Simulation summary

PET-MAD-S 1.6+D3(BJ) (machine-learned potential) run on TaMo2ReS8 (Pmm2), +2% biaxial strain in the (010) plane finished: volume per atom = 19 Å3/atom
DFT (PBE) run on TiCoNiAl (P4mm) finished: ħω_p,c = 3.686 eV, mean ρ_0 × λ over crystal directions = 11.43 10⁻¹⁶ Ω m², in-plane ρ_0 × λ (⊥ c) = 11.40 10⁻¹⁶ Ω m², ρλ figure of merit for c-axis transport = 11.49 10⁻¹⁶ Ω m²
revTPSS run on ordered Ta0.5Nb0.5O2 (Cmmm) (remark: doubtful: it includes the strain energy of another functional's geometry) finished: ΔH_f = -2.5 eV per atom
PBEsol+D3(BJ)-ATM run on HfPtSSe3 (P3m1) finished: ΔH_f = -0.9 eV per atom
DFT (PBEsol) run on TaTi2VSi4 (Pmm2) finished: lattice parameter a = 3.474 Å, lattice parameter b = 7.522 Å, length of lattice vector c = 4.355 Å, crystallographic density D_x = 6.420 g/cm^3, nearest-neighbor distance averaged over all atoms = 2.551 Å
rev-vdW-DF2 run on InGa4AlN6 (P3m1) finished: hole conductivity effective mass (directional harmonic mean) = 0.569 m₀
DFT (PBE) run on TiSiO4 (F-43m) finished: Hill shear modulus = 25.36 GPa, VRH Young's modulus = 70.70 GPa, c11 = 132.4 GPa, c12 = 100.5 GPa, c44 = 34.60 GPa
DFT (PBE) run on MnFePd3Ni3 (P4mm), ε_biax = -1.5% in the (001) plane, all other strains zero finished: density of electronic states g(E) within roughly 0.2 eV on either side of the Fermi level = 0.670 states/eV per atom, degree of spin polarisation around E_F = -34.59 %, maximum site-projected spin moment = 3.617 Bohr magnetons
DFT (PBEsol) run on TiSnS4 (Pc), (001) plane strained biaxially by +2.4% finished: largest Ti–ligand distance in the first coordination shell = 2.932 Å, strain along the (001) plane normal = -1.650 %
SCAN run on MgAl2S2Se2 (R-3m) finished: conduction-band effective mass = 0.43 m₀
PET-MAD-S 1.6+D3(BJ) (machine-learned potential) run on Sc4AlN5 (I4/mmm) finished: lowest optical phonon frequency at Γ (imaginary shown as negative) = -67.18 cm⁻¹
r2SCAN+rVV10 run on Hf2CrN3 (P-3m1) (remark: not the ground state) finished: net magnetization = 0.4 Bohr magnetons per atom
DFT (PBE) run on NaFeS2O8 (C2/m) finished: net magnetization = 0.4 Bohr magnetons per atom
WC run on VC (P-6m2), (0001) plane strained biaxially by -1% finished: volume per atom = 9 Å3/atom [experiment: unstrained VC (Fm-3m): volume 9.14 Å³/atom (diffraction)]
DFT (PBE) run on La2FeAlO6 (P4/mmm) finished: density of electronic states g(E) within roughly 0.2 eV on either side of the Fermi level = 0.268 states/eV per atom, degree of spin polarisation around E_F = -56.74 %
r2SCAN meta-GGA run on BiTeI (P63mc) (remark: doubtful: it includes the strain energy of another functional's geometry) finished: ΔH_f = -0.5 eV per atom [experiment: BiTeI (P3m1): formation enthalpy -82.58 kJ/mol (298 K, EMF data of Aliev and Babanly 2008)]
PET-OMat-S (machine-learned potential) run on Cu2ZnSnSe4 (I-42m), uniaxial strain ∥ [001]: -3%, transverse dimensions constant finished: total energy per atom referenced to zero strain = 5.195 meV/atom, longitudinal stress in uniaxial tension (+) or compression (−) = -2.349 GPa
HSE06@PBE run on W2Mo2S5Se3, sheet, +3.6% uniaxial strain in its plane, at right angles to a shortest lattice vector, other dimensions held finished: calculated band gap = 1.8 eV
PET-OMat-S (machine-learned potential) run on Ta2O5 (Pmm2) finished: volume per atom = 13 Å3/atom [experiment: Ta2O5 (Pmmm): volume 12.73 Å³/atom (diffraction)]
PBE+rVV10L run on ZrGeO4 (I41/a), +2.4% biaxial strain in the (110) plane, other dimensions held finished: calculated band gap = 3.7 eV
PET-OMat-S (machine-learned potential) run on HfNbTi2Si4 (Pmmm) finished: lowest optical phonon frequency at Γ (imaginary shown as negative) = -69.12 cm⁻¹
DFT (PBEsol) run on Zr4O7Te (Pmm2), +2.4% uniaxial strain along [010], other dimensions held (remark: doubtful: the gap is so narrow that the bands may be crossed or inverted) finished: calculated minimum direct band gap = 0.166 eV
DFT (PBEsol) run on Mn3Co2Ni7 (P2/m), (001) plane strained biaxially by -0.8% finished: net magnetization = 1.1 Bohr magnetons per atom
r2SCAN meta-GGA run on Si5GeN8 (Cc), +6.75% shear strain between [001] and [010] finished: conduction-band effective mass = 0.49 m₀